{"formula": "L12 Pt₃Zn(111)", "sg": "No. 221", "case": "6.7 Å thick film", "xc": "DFT (LDA)", "calculated energy gap [eV]": 0.00}
{"formula": "TiSTe", "case": "neutral vacancy on the Te sublattice in a sheet, +3% in-plane biaxial strain, 36-atom supercell, referenced to the pure elements", "xc": "DFT-PBE", "remark": "doubtful: it includes the strain energy of another functional's geometry", "formation energy E_f [eV]": 1.31}
{"formula": "Ga₂AlPAs₂(100)", "sg": "No. 119", "case": "5.9 Å thick film", "xc": "DFT (r2SCAN)", "calculated energy gap [eV]": 0.49}
{"formula": "Ga₂AlNAs₂(100)", "sg": "No. 44", "case": "5.6 Å thick film", "xc": "DFT-PBE", "vacuum work function [eV]": 4.59}
{"formula": "BaCdAlSi₂", "sg": "No. 156", "case": "neutral vacancy on the Si sublattice (next to 1 Al and 3 Cd), 30-site supercell, all Δμ = 0 relative to the elemental phases", "xc": "DFT-PBE", "formation energy E_f [eV]": -0.11}
{"formula": "Ga₂Al₂Sb₃As", "sg": "No. 160", "xc": "DFT-PBE", "elastic constant C44 [GPa]": 27.49, "highest Gamma-point phonon wavenumber of the calculated cell [cm-1]": 320.9, "VRH Poisson's ratio": 0.246, "calculated Vickers hardness (empirical relation) [GPa]": 4.624, "longitudinal sound velocity vl (polycrystalline) [km s⁻¹]": 4.440, "transverse sound velocity vt of the polycrystalline aggregate [km s⁻¹]": 2.575}
{"formula": "Ge₃Si₃N₈", "sg": "No. 174", "case": "neutral N on the Ge site, supercell size: 28 atoms", "xc": "DFT-PBEsol", "net magnetic moment of the simulation cell (spin only) [μB]": 0.999, "largest single-site spin moment (m_max) [μB]": 0.338}
{"formula": "Ca₄PBiO", "sg": "No. 107", "case": "neutral P self-interstitial, supercell size: 35 atoms", "xc": "HSE06+D3(BJ)-ATM", "calculated largest energy gap near the Fermi level [eV]": 1.451, "calculated energy gap between occupied and unoccupied states [eV]": 0.076, "net magnetic moment of the simulation cell (spin only) [μB]": 1, "largest single-site spin moment (m_max) [μB]": 0.133}
{"formula": "GeSi₂", "sg": "No. 44", "case": "neutral Ge on the Si site (next to 4 Si), 30-atom supercell, Si-rich conditions", "xc": "DFT-PBEsol", "formation energy E_f [eV]": 0.00}
{"formula": "Ti₂Si₃Ge", "sg": "No. 5", "xc": "DFT-PBE", "min. internuclear distance [angstrom]": 2.557}
{"formula": "TiPdSi(110)", "sg": "No. 216", "case": "4.1 Å thick film", "xc": "HSE03", "remark": "doubtful: the step to a band edge, which was taken from another method's bands, may not hold here", "calculated energy gap [eV]": 0.57}
{"formula": "L10 NiFe", "xc": "EAM (force field)", "mean atomic volume [Å³ per atom]": 10.3, "observed": "volume = 11.49 Å³/atom (diffraction)"}
{"formula": "HfSSe", "case": "neutral vacancy on the S sublattice in a sheet, supercell size: 36 atoms", "xc": "DFT-PBEsol", "remark": "doubtful", "vacuum work function [eV]": 4.83}
{"formula": "CrPtTe4", "sg": "P-3m1", "xc": "PET-OMat-S (machine-learned potential)", "mean atomic volume [Å³ per atom]": 26.2}
{"formula": "α-V₂O₅(010)", "sg": "No. 59", "case": "17.5 Å thick film", "xc": "DFT-PBEsol", "surface energy per unit area [J m-2]": 0.70}
{"formula": "BaCdSbF(100)", "sg": "No. 129", "case": "4.6 Å thick film", "xc": "PBE+D3(BJ)", "CBM depth below vacuum [eV]": 2.97}
{"formula": "AuIn4", "sg": "Ccce", "case": "(110) surface, 8.6 Å film", "xc": "DFT-PBE", "vacuum work function [eV]": 3.93}
{"formula": "CdIn₂S₄", "sg": "No. 82", "xc": "DFT-PBEsol", "formation energy [eV atom⁻¹]": -0.59}
{"formula": "CrMoCN(112̄0)", "sg": "No. 156", "case": "8.4 Å thick film", "xc": "DFT (r2SCAN)", "remark": "doubtful", "vacuum work function [eV]": 4.22}
{"formula": "NaLiAsPN₄(100)", "sg": "No. 82", "case": "12.4 Å thick film", "xc": "HSE06@PBE", "CBM depth below vacuum [eV]": 3.07}
{"formula": "CoNi₂Al₃", "sg": "No. 164", "xc": "EAM (force field)", "ΔE_mix vs. Pm3̄m NiAl and Pm3̄m CoAl [meV atom⁻¹]": -44.18}
{"formula": "Ag₃CuSn₂(010)", "sg": "No. 71", "case": "6.3 Å thick film", "xc": "DFT (r2SCAN)", "vacuum work function [eV]": 4.28}
{"formula": "TiW₄", "sg": "No. 12", "xc": "DFT-PBEsol", "DOS near EF (about ±0.2 eV) [states/eV per atom]": 0.615}
{"formula": "face-centered cubic Zn(001)", "case": "7.7 Å thick film", "xc": "PET-OMat-S (machine-learned potential)", "surface energy per unit area [J m-2]": 0.80, "observed": "Zn (phase not stated): mean surface energy = 0.83 J/m² (high temperature, printed temperature unit doubtful)"}